compound & space group & case & functional & remark & volume [Å3/atom] & lab value \\
\hline
ordered Zr$_{0.5}$Ti$_{0.5}$Se$_{2}$ & P$\bar{3}$m1 & superlattice, 1/1 stacking & LDA & - & 22.0 & Zr0.5Ti0.5Se2 (P2/m): volume 23.13 Å³/atom (diffraction) \\
Mg$_{2}$Cu$_{2}$SnSb & P$\bar{4}$m2 & superlattice, 1/1 stacking & PET-OMat-S (machine-learned potential) & - & 20.1 & - \\
HfZr2MoC2N2 & Pm & 2 + 2 superlattice & optB88-vdW & - & 12.5 & - \\
ordered Pt$_{3}$Sb$_{0.5}$As$_{0.5}$ & I4mm & superlattice, 1/1 stacking & PBE & - & 16.8 & - \\
NbMoN2 & P-3m1 & - & PW91 & - & 10.5 & - \\
Cu2OS & P-4m2 & - & PBEsol & - & 13.6 & - \\
sodium oxide (Na$_{2}$O) & Fm$\bar{3}$m & - & r²SCAN & - & 13.8 & volume 14.25 Å³/atom (diffraction) \\
HfZr$_{3}$C$_{2}$N$_{2}$ & Cmmm & superlattice, 1/1 stacking & r²SCAN & - & 12.4 & - \\
Zr4H7O & P-43m & - & PBE & - & 9.6 & - \\
NaLiSe2 & P3m1 & - & PET-OMAD-S (machine-learned potential) & - & 21.9 & - \\
Nb2NO & R-3m & - & PBEsol & - & 10.9 & - \\
NaLiClI & R3m & - & PBE+D3 & - & 24.9 & - \\
Si$_{6}$GeCSn$_{4}$ & P$\bar{4}$m2 & superlattice, 1/1 stacking & GFN1-xTB (tight binding) & - & 22.9 & - \\
tetragonal BaTiO3 & P4mm & - & rigid-ion Morse (force field) & doubtful & 12.8 & volume 12.86 Å³/atom (diffraction) \\
NbW & P4/mmm & superlattice, 3/3 stacking & PBE & - & 17.0 & - \\
vanadium disulfide (VS$_{2}$) & I$\bar{4}$2d & - & MACE-MPA-0 (machine-learned potential) & - & 24.6 & - \\